At the GFN1-xTB (tight binding) level, NbMoSe₄ (P6̄m2) (under biaxial strain of -1.2% in the (0001) plane) (remark: doubtful: it relaxed to a cell whose proportions differ from the given one's by over 8%) shows a theoretical band gap Eg of 0.0 eV.
At the PBE level, GeZrO₄ (Cmmm) (under uniaxial strain of +2% in the [010] direction) shows a theoretical band gap Eg of 1.4 eV.
At the r2SCAN+D3(BJ) level, wurtzite AlSb (under uniaxial strain of -2.25% in the [0001] direction) shows a theoretical band gap Eg of 1.2 eV. Measurements on unstrained AlSb (phase not stated) find a band gap of 1.6 eV (indirect, conduction minimum at X).
According to PBEsol, HfNbW2Mo2 (Imm2) has a theoretical band gap Eg of 0.0 eV.
According to HSE06, Li₂TiWO₆ (P4/m) has a theoretical band gap Eg of 2.9 eV.
At the HSE06@PBE level, NaLiIr2O4 (P2/m) (-1.2% biaxial strain in the (010) plane) shows a theoretical band gap Eg of 2.9 eV.
According to HSE06@PBE, clinocervantite (SbO₂) (under uniaxial strain of -0.8% in the [001] direction) has a theoretical band gap Eg of 3.3 eV. In experiments on unstrained SbO2 (Pna21), the band gap is 3.26 eV (powder, UV-vis absorption at room temperature).
At the PBE level, CdZnO2 (Pmc21) (+2% uniaxial strain along [001]) (remark: doubtful: the gap is so narrow that the bands may be crossed or inverted) shows a theoretical band gap Eg of 0.1 eV.
According to HSE06@PBE, AlNbO₄ (I4₁/a) has a theoretical band gap Eg of 5.0 eV.
According to PBEsol, TiW₅N₆ (C2/m) has a theoretical band gap Eg of 0.0 eV.
At the PBE level, Ti2PdNiSi4 (Pm) (+3.6% uniaxial strain along [001], other dimensions held) shows a theoretical band gap Eg of 0.0 eV.
According to PBE, ScGaN₂ (P3̄m1) has a theoretical band gap Eg of 0.6 eV.